formula  space group  system  experimental value  theory  result
Na2Ga  I4/mcm, no. 140  -  -  MACE-MPA-0 (machine-learned potential)  volume per atom 27.6 Å^3/atom
delafossite silver indium oxide  R-3m, no. 166  biaxial ε_∥ = -1.2%, (10-10) plane  unstrained AgInO2 (3-layer polytype, R-3m): smallest direct gap 3.0 eV (powder, diffuse reflectance)  DFT-PBEsol  calculated direct band gap 1.090 eV
WNbTe4  -  sheet  -  DFT (LDA)  electronic density of states near the Fermi level (within about 0.2 eV) 0.382 states/eV per atom
zinc orthosilicate phase II  -  ε_[001] = +3.6%, uniaxial  unstrained Zn2SiO4 (I-42d): a = 7.007, c = 6.464 Å (diffraction structure refinement); unstrained Zn2SiO4 (willemite, R-3): density 4 g/cm³ (specific gravity of mineral)  DFT-PBEsol  unit-cell parameter a 6.926 Å; c-axis lattice parameter 6.670 Å; density ρ 4.626 g/cc; average nearest-neighbour interatomic distance 1.740 Å; shortest O nearest-neighbour distance 1.651 Å; maximum distance from O to its first-shell neighbors 1.651 Å
AgAu4Pd  P-6m2, no. 187  -  -  BLYP  E_f -0.03 eV atom⁻¹
Fe4Co2PtNi  Amm2, no. 38  -  -  DFT-PBEsol  electronic density of states near the Fermi level (within about 0.2 eV) 0.857 states/eV per atom; spin polarisation near the Fermi level -61.00 %; largest on-site spin moment 2.713 μ_B
Ba4Zn2AsPBi2  Cm, no. 8  -  -  HSE06@PBE  calculated electronic band gap 0.87 eV
dhcp cobalt metal  P63/mmc, no. 194  -  Co (Fm-3m): volume 11.13 Å³/atom (291 K, diffraction)  DFT-PBEsol  volume per atom 10.5 Å^3/atom